α-silver gallate
functional: WC
calculated largest eigenvalue gap in the neighborhood of the Fermi level: 0.645 eV
calculated gap between the highest occupied and lowest unoccupied levels: 0.645 eV
measured: band gap = 2.38 eV (α, delafossite)

GaBP2 (space group P3m1, #156), neutral B_Ga defect (site 1 of 2), simulation box of 32 atoms
functional: evGW0@r2SCAN
calculated largest eigenvalue gap in the neighborhood of the Fermi level: 1.119 eV
calculated gap between the highest occupied and lowest unoccupied levels: 1.119 eV

Ga4Al2N5P (space group Cm, #8), neutral V_Ga defect (site 1 of 4), simulation box of 36 atoms
functional: HSE06
remark: doubtful: the moment doesn't fit the electron count, so bands are partly filled on this k-mesh
calculated largest eigenvalue gap in the neighborhood of the Fermi level: 0.690 eV
calculated gap between the highest occupied and lowest unoccupied levels: 0.000 eV
net spin magnetisation per cell: 2 μ_B
maximum site-projected spin moment: 0.594 μ_B

Rb2LaBiSe4 (space group P2/m, #10)
functional: r2SCAN+D3(BJ)-ATM
calculated largest eigenvalue gap in the neighborhood of the Fermi level: 2.076 eV
calculated gap between the highest occupied and lowest unoccupied levels: 2.076 eV

KBi2NbO6 (space group C2/c, #15)
functional: r2SCANh
calculated largest eigenvalue gap in the neighborhood of the Fermi level: 3.406 eV
calculated gap between the highest occupied and lowest unoccupied levels: 3.406 eV

Zn7S5Se2 (space group Imm2, #44), neutral V_Se defect, simulation box of 28 atoms
functional: SCAN+rVV10
calculated largest eigenvalue gap in the neighborhood of the Fermi level: 1.955 eV
calculated gap between the highest occupied and lowest unoccupied levels: 1.955 eV

Rb2MnHgCl6 (space group I4/mmm, #139), S_Cl defect, substituted fraction x = 1/18
functional: HSE06
remark: not the ground state
calculated largest eigenvalue gap in the neighborhood of the Fermi level: 1.075 eV
calculated gap between the highest occupied and lowest unoccupied levels: 1.075 eV
net spin magnetisation per cell: 14 μ_B
maximum site-projected spin moment: 4.529 μ_B

Zn2GeSi2O8 (space group C2/m, #12), Sb_Si defect, with 25% antimony
functional: HSE06
calculated largest eigenvalue gap in the neighborhood of the Fermi level: 2.697 eV
calculated gap between the highest occupied and lowest unoccupied levels: 0.000 eV

Ga9NAs8 (space group P31m, #157)
functional: M05
calculated largest eigenvalue gap in the neighborhood of the Fermi level: 1.254 eV
calculated gap between the highest occupied and lowest unoccupied levels: 1.254 eV

BiFeAl2O6 (space group R3, #146), neutral V_O defect (3-fold site), simulation box of 40 atoms
functional: DD-RSH-CAM
remark: not the ground state; doubtful: a label or description may not fit the structure that was computed
calculated largest eigenvalue gap in the neighborhood of the Fermi level: 2.041 eV
calculated gap between the highest occupied and lowest unoccupied levels: 2.041 eV
net spin magnetisation per cell: 18 μ_B
maximum site-projected spin moment: 4.385 μ_B

strontium disulfide (space group C2/c, #15), neutral V_Sr defect, simulation box of 24 atoms
functional: r2SCAN+D3(BJ)-ATM
remark: doubtful: the moment doesn't fit the electron count, so bands are partly filled on this k-mesh
calculated largest eigenvalue gap in the neighborhood of the Fermi level: 1.446 eV
calculated gap between the highest occupied and lowest unoccupied levels: 0.000 eV
measured: SrS2 (C2/c): band gap = 2.47 eV (nanostructure, diffuse reflectance)

In4GaN5 (space group R3m, #160)
functional: HSE06
calculated largest eigenvalue gap in the neighborhood of the Fermi level: 0.776 eV
calculated gap between the highest occupied and lowest unoccupied levels: 0.776 eV
measured: Ga0.2In0.8N (alloy, P63mc): band gap = 0.98 eV (film, 10 K, photoluminescence)

CsPbCO3F (space group P-6m2, #187), Sn_Pb defect, substituted fraction x = 1/6
functional: CAM-B3LYP
remark: doubtful: the cell's symmetry or starting geometry may have kept it from a lower structure
calculated largest eigenvalue gap in the neighborhood of the Fermi level: 7.644 eV
calculated gap between the highest occupied and lowest unoccupied levels: 7.644 eV
measured: undoped CsPbCO3F (P-6m2): band gap = 4.1 eV (experimental value quoted from Tran et al. 2014)

YSc7N8 (space group Fm-3m, #225), neutral Y_Sc defect (site 2 of 2), simulation box of 32 atoms
functional: HISS
calculated largest eigenvalue gap in the neighborhood of the Fermi level: 1.417 eV
calculated gap between the highest occupied and lowest unoccupied levels: 1.417 eV

α-PbO2-type stannic oxide (space group Pbcn, #60), Mn_Sn defect, with 12.5% manganese
functional: DD-RSH-CAM
calculated largest eigenvalue gap in the neighborhood of the Fermi level: 4.795 eV
calculated gap between the highest occupied and lowest unoccupied levels: 4.795 eV
net spin magnetisation per cell: 3 μ_B
maximum site-projected spin moment: 3.076 μ_B
measured: SnO2 (Pbcn): band gap = 3.74 eV (film, optical transmission)

GeSi5 (space group P2, #3)
functional: r²SCAN
calculated largest eigenvalue gap in the neighborhood of the Fermi level: 0.662 eV
calculated gap between the highest occupied and lowest unoccupied levels: 0.662 eV

LaAuO3 (space group P21/m), neutral O vacancy (4-fold site), 30-atom cell
functional: HSE06
calculated largest eigenvalue gap in the neighborhood of the Fermi level: 3.171 eV
calculated gap between the highest occupied and lowest unoccupied levels: 3.171 eV

Ga2PbBr6 (space group R3, #146)
functional: DD-r2SCANH
calculated largest eigenvalue gap in the neighborhood of the Fermi level: 4.525 eV
calculated gap between the highest occupied and lowest unoccupied levels: 4.525 eV

Ga2STe2 (space group Imm2, #44), neutral S_Te defect, simulation box of 35 atoms
functional: HSE06
calculated largest eigenvalue gap in the neighborhood of the Fermi level: 2.361 eV
calculated gap between the highest occupied and lowest unoccupied levels: 2.361 eV

PbFCl-type BaFI
functional: vdW-DF2
calculated largest eigenvalue gap in the neighborhood of the Fermi level: 4.345 eV
calculated gap between the highest occupied and lowest unoccupied levels: 4.345 eV

Ba2LaTaO6 (space group C2/m, #12), Sr_Ba defect, substituted fraction x = 1/8
functional: HISS
calculated largest eigenvalue gap in the neighborhood of the Fermi level: 5.872 eV
calculated gap between the highest occupied and lowest unoccupied levels: 5.872 eV

arsenopyrite-type iridium dinitride, Al_N defect (site 1 of 2), substituted fraction x = 1/24
functional: PBEsol0
remark: doubtful: the cell isn't fully relaxed
calculated largest eigenvalue gap in the neighborhood of the Fermi level: 1.370 eV
calculated gap between the highest occupied and lowest unoccupied levels: 1.370 eV

In3GaPSb3 (space group P1, #1), Sn_P defect, substituted fraction x = 1/4
functional: HSE06
calculated largest eigenvalue gap in the neighborhood of the Fermi level: 0.390 eV
calculated gap between the highest occupied and lowest unoccupied levels: 0.000 eV

ilmenite-type magnesium metatitanate, Y_Ti defect, substituted fraction x = 1/8
functional: r²SCAN
calculated largest eigenvalue gap in the neighborhood of the Fermi level: 3.683 eV
calculated gap between the highest occupied and lowest unoccupied levels: 0.000 eV
measured: undoped MgTiO3 (geikielite, R-3): band gap = 3.7 eV